Calculated properties

BeO (F-43m, no. 216), temperature: 300, bands: hse06, carriers: holes, doping: 19; strained cells' levels (r²SCAN, without spin-orbit coupling); deformation potential constant for holes: 1.7 eV
MgPdAs (F-43m, no. 216), compare: mixture; BEEF-vdW; formation energy calculated with the BEEF-vdW functional: -0.493 eV per atom; BEEF-vdW ensemble spread in E_form: 0.126 eV per atom; ensemble spread of the energy of decomposition into competing phases: 33 meV/atom; fraction of ensemble samples in which its formation from the competing phases is energetically favourable: 10 %
SrRhSi2 (Cmcm, no. 63); DFT-r2SCAN; net magnetic moment μ: 0.00 μB per atom
2H-MoSeS (P63mc); r²SCAN+rVV10; crystallographic density Dx: 5.95 g cm⁻³; atomisation energy per atom: 4.79 eV per atom
Tl3TaO4 (P6_3/m, no. 176); DD-r²SCANH with spin-orbit coupling; excess of the smallest direct bandgap over the fundamental bandgap at the DD-r2SCANH level: 0.03 eV
orthorhombic Ca2Si (Pnma); DFT-r2SCAN; atomic volume: 27.5 Å3/atom
Sr2MgMoO6 (I4/m, no. 87); DFT-HSE06; calculated band gap: 3.54 eV; vs expt.: band gap 2.7 eV (powder, diffuse reflectance)
KNaSb2S4 (C2); DFT-r2SCAN; net magnetic moment μ: 0.00 μB per atom